Benchmark for C6H6N2O2S (P-1)

Volume. Measurements give 10.93 Å³/atom (293 K, diffraction). Calculations give 11.25 Å³/atom with MACE-MPA-0+D3(BJ) (machine-learned potential), 10.18 Å³/atom with r2SCAN+D3(BJ), 10.27 Å³/atom with rVV10 and 10.05 Å³/atom with r2SCAN+rVV10.